Simulation summary

| formula | symmetry | system | functional | remark | result | lab value |
|---|---|---|---|---|---|---|
| MgZn3Sn2O8 | Imm2 | neutral Zn vacancy (6-fold site), 28-atom cell | DFT (PBEsol) | doubtful: the moment doesn't fit the electron count, so bands are partly filled on this k-mesh | theoretical widest gap near the Fermi level 1.229 eV; theoretical gap between filled and empty levels 0.000 eV | - |
| PbBi2SnO6 | R-3 | - | HSE06 hybrid DFT | - | theoretical widest gap near the Fermi level 2.648 eV; theoretical gap between filled and empty levels 2.648 eV | - |
| ScSbSe2Te | P1 | chlorine substitutional on tellurium (next to 2 Sb and 1 Sc), 1 of 6 replaced | r2SCAN+D3(BJ) | - | theoretical widest gap near the Fermi level 0.587 eV; theoretical gap between filled and empty levels 0.000 eV | - |
| K2YBiS4 | P2/m | cadmium substitutional on bismuth, 1 of 4 replaced | r2SCAN meta-GGA | - | theoretical widest gap near the Fermi level 2.816 eV; theoretical gap between filled and empty levels 0.000 eV | - |
| orthorhombic SrGe2 | - | calcium substitutional on strontium (9-fold site), 1 of 8 replaced | HSE06 hybrid DFT | - | theoretical widest gap near the Fermi level 0.728 eV; theoretical gap between filled and empty levels 0.728 eV | - |
| fluorite CeO2 | - | hydrogen substitutional on oxygen, 1 of 32 replaced | r2SCAN meta-GGA | - | theoretical widest gap near the Fermi level 2.135 eV; theoretical gap between filled and empty levels 0.000 eV | undoped CeO2 (Fm-3m): band gap 3.2 eV (bulk) |
| Ca5P3H | P63/mcm | neutral interstitial calcium, calculated in a cell of 36 atoms | r2SCAN+rVV10 | doubtful: the moment doesn't fit the electron count, so bands are partly filled on this k-mesh | theoretical widest gap near the Fermi level 0.525 eV; theoretical gap between filled and empty levels 0.000 eV | - |
| Y2ScInN4 | Pmm2 | neutral interstitial indium, calculated in a cell of 32 atoms | HSE06 hybrid DFT | - | theoretical widest gap near the Fermi level 1.303 eV; theoretical gap between filled and empty levels 0.000 eV | - |
| Cd3HgZn4S8 | Pm | neutral fluorine in an interstitial position, calculated in a cell of 32 atoms | HSE06 hybrid DFT | - | theoretical widest gap near the Fermi level 2.193 eV; theoretical gap between filled and empty levels 0.000 eV | - |
| CuPbAsS3 | Pmn21 | neutral H interstitial, 24-atom cell | B3LYP | - | theoretical widest gap near the Fermi level 1.335 eV; theoretical gap between filled and empty levels 1.335 eV; net spin moment of the cell 1 μB; largest spin moment on one atom 0.329 μB | undoped CuPbAsS3 (orthorhombic, Pmn21): band gap 1.31 eV |
| YSc2AlO6 | R3 | - | HSE06 hybrid DFT | - | theoretical widest gap near the Fermi level 6.255 eV; theoretical gap between filled and empty levels 6.255 eV | - |
| NaLaSe2 | R-3m | neutral selenium monovacancy, calculated in a cell of 52 atoms | SCAN0 | doubtful: a hybrid seldom loses a moment, so this one has probably kept a false state from its start | theoretical widest gap near the Fermi level 2.955 eV; net spin moment of the cell 0.000 μB; largest spin moment on one atom 0.024 μB | - |
| In4Ga4As3Sb5 | Cm | - | HSE06 hybrid DFT | - | theoretical widest gap near the Fermi level 0.320 eV; theoretical gap between filled and empty levels 0.320 eV | - |
| wolframite-type GaTaO4 | P2/c | - | HSE06 hybrid DFT | - | theoretical widest gap near the Fermi level 5.169 eV; theoretical gap between filled and empty levels 5.169 eV | band gap 4.61 eV (powder, diffuse reflectance) |
| CuGaW2O8 | C2/c | - | HSE06 hybrid DFT | - | theoretical widest gap near the Fermi level 2.111 eV; theoretical gap between filled and empty levels 2.111 eV | - |
| CuInSSe | I212121 | lead substitutional on copper, 1 of 8 replaced | HSE06 hybrid DFT | - | theoretical widest gap near the Fermi level 0.877 eV; theoretical gap between filled and empty levels 0.000 eV | undoped CuInSSe (alloy, I-42d): band gap 1.2 eV |